theta-alumina, +3% uniaxial strain along [010]
functional: rigid-ion Morse (force field)
volume per atom: 9.0 Å³ per atom
measured: unstrained Al2O3 (C2/m): volume = 9.37 Å³/atom (diffraction)

YGaAl2N4 (P3m1)
functional: DFT-PBE
volume per atom: 12.7 Å³ per atom

gamma-Si3N4 (Fd-3m), +5.4% shear strain between [001] and [110]
functional: MACE-MPA-0+D3(BJ) (machine-learned potential)
E$_{strain}$: 26.36 meV atom⁻¹
σ$_{shear}$: 18.52 GPa

HfZrGe2O8 (I-4), +0.75% biaxial strain in the (100) plane
functional: SevenNet-l3i5 (machine-learned potential)
E$_{strain}$: 1.220 meV atom⁻¹
⟨σ$_{∥}$⟩ (tension positive): 2.446 GPa

AlInGa2O6 (P-3m1)
functional: MACE-MPA-0 (machine-learned potential)
bulk elastic modulus: 175 GPa

tetragonal Pb$_{2}$ZrTiO$_{6}$ (PZT 50/50) (P4mm, tetragonal), +0.5% biaxial strain in the (001) plane
functional: DFT (LDA)
cell length a: 3.987 Å
unit-cell edge length c: 8.237 Å
volumetric mass density: 8.238 g cm⁻³
mean nearest-neighbor separation: 2.061 Å
distance from zirconium to the closest atom in its first coordination shell: 1.975 Å
first-shell Zr bond distance (max.): 2.040 Å

SiGe (Pmma), -2% biaxial strain in the (010) plane
functional: PET-OMAD-S (machine-learned potential)
volume per atom: 20.7 Å³ per atom

Cs6Cr2O5 (Cm), +1% uniaxial strain along [100], other dimensions held
functional: DFT-PBE
largest local magnetic moment (spin contribution): 1.954 μ_B
E$_{strain}$: 0.207 meV atom⁻¹
tension-positive uniaxial stress: 0.334 GPa

tetragonal BaSrTi$_{2}$O$_{6}$ (BST50) (P4/mmm, tetragonal), -1.6% uniaxial strain along [110]
functional: rigid-ion Morse (force field)
E$_{strain}$: 2.505 meV atom⁻¹
tension-positive uniaxial stress: -4.090 GPa

tetragonal Hf$_{2}$Ta$_{3}$Nb$_{2}$C$_{7}$ (I4mm, tetragonal), +1% biaxial strain in the (001) plane
functional: DFT-PBEsol
strain perpendicular to the (001) plane: -0.335 %

Ta3Ti2V2C7 (R-3m)
functional: PET-MAD-S 1.6 (machine-learned potential)
volume per atom: 10.2 Å³ per atom

orthorhombic Ge$_{2}$SSe (Pmm2, orthorhombic)
functional: PET-OMat-S (machine-learned potential)
lowest optical-branch frequency at the BZ center (negative for an imaginary mode): -103.2 cm⁻¹

CeMg (Pm-3m), +1.6% uniaxial strain along [001]
functional: DFT-PBEsol
remark: without LO-TO splitting
highest Γ-point phonon frequency: 226 cm⁻¹

PbVO2Se (P4/mmm)
functional: PET-OMat-S (machine-learned potential)
lowest optical-branch frequency at the BZ center (negative for an imaginary mode): -260.6 cm⁻¹

cubic lead titanate (Pm$\bar{3}$m, cubic), started as Pmmm
functional: DFT-PBEsol
formation energy per atom: -2.38 eV atom⁻¹
measured: PbTiO3 (macedonite, P4mm): formation enthalpy = -1198.7 kJ/mol (298.15 K)

monoclinic Zr$_{2}$TiN$_{3}$ (C2/m, monoclinic)
functional: DFT-PBE
N(E) within ~0.4 eV of E$_{F}$: 0.360 states/eV per atom
total energy with respect to the C2/m configuration with 44% unlike-atom pairs: -4.854 meV atom⁻¹

MoCo2Al (Fm-3m), +3% uniaxial strain along [001]
functional: DFT (LDA)
volume per atom: 11.9 Å³ per atom

MnSn9O20 (C2/m)
functional: PBE+U
formation energy per atom: -2.05 eV atom⁻¹

2H-silver, -0.5% uniaxial strain along [0001]
functional: SCC-DFTB (tight binding)
theoretical VBM–CBM gap: 0.00 eV
measured: unstrained Ag (phase not stated): band gap = 0 eV (a metal, no gap)

Li2TaNbO6 (C2/m)
functional: r2SCAN+rVV10
ΔE relative to the C2 configuration: -0.550 meV atom⁻¹

Ga4TeSe3 (P3m1), +0.75% shear strain between [1-100] and [0001]
functional: PBE+D3(BJ)
theoretical VBM–CBM gap: 0.45 eV

TiN (titanium nitride), on the lattice of HfN
functional: DFT-PBE
elastic stiffness constant C$_{44}$: 129.0 GPa
polycrystalline Poisson's ratio ν (Hill average): 0.153
longitudinal wave velocity of the polycrystalline aggregate: 7.291 km s⁻¹
polycrystalline shear wave velocity: 4.666 km s⁻¹
elastic-constant Debye temperature T$_{D}$: 673.1 K
measured: unstrained TiN (cubic, Fm-3m): Poisson's ratio = 0.19; unstrained TiN (rock-salt (B1), Fm-3m): Debye temperature = 636 K

Ge3Sn3N8 (R-3m), +2% biaxial strain in the (11-20) plane
functional: SevenNet-l3i5 (machine-learned potential)
E$_{strain}$: 10.90 meV atom⁻¹
⟨σ$_{∥}$⟩ (tension positive): 7.067 GPa

hexagonal InAu$_{2}$Sb (P$\bar{6}$m2, hexagonal)
functional: SevenNet-0 (machine-learned potential)
formation energy per atom: -0.14 eV atom⁻¹

Re$_{2}$S$_{3}$Se, sheet, on the lattice of W2S3Se
functional: DFT (r2SCAN)
mean nearest-neighbor separation: 2.414 Å
thickness excluding van der Waals radii: 3.595 Å
⟨d$_{NN}$⟩ (Re site, 6-fold coordination): 2.450 Å

monoclinic Sr$_{2}$Sn$_{2}$Se$_{3}$Te$_{3}$ (Cm, monoclinic), on the lattice of Ca2Sn2Se3Te3
functional: DFT-PBEsol
N(E) within ~0.2 eV of E$_{F}$: 0.181 states/eV per atom

orthorhombic Ti$_{2}$N$_{2}$O (Cmc2$_{1}$, orthorhombic)
functional: MACE-MPA-0+D3(BJ) (machine-learned potential)
volume per atom: 16.0 Å³ per atom

wurtzite aluminum phosphide
functional: DFT (r2SCAN)
electron effective mass: 0.32 m_0

monoclinic TiGeSi (C2/c, monoclinic), +1.5% uniaxial strain along [100], other dimensions held
functional: DFT (r2SCAN)
N(E) within ~0.2 eV of E$_{F}$: 0.338 states/eV per atom

orthorhombic AuPdAl$_{4}$ (Cccm, orthorhombic)
functional: DFT-PBEsol
theoretical VBM–CBM gap: 0.00 eV

orthorhombic TiSiO$_{4}$ (titanium orthosilicate) (C222$_{1}$, orthorhombic)
functional: rigid-ion Morse (force field)
remark: without LO-TO splitting
highest Γ-point phonon frequency: 1057 cm⁻¹

rhombohedral Li$_{2}$BiNbO$_{6}$ (R$\bar{3}$, rhombohedral), on the lattice of Li2TaNbO6
functional: DFT-PBEsol
electron effective mass: 0.69 m_0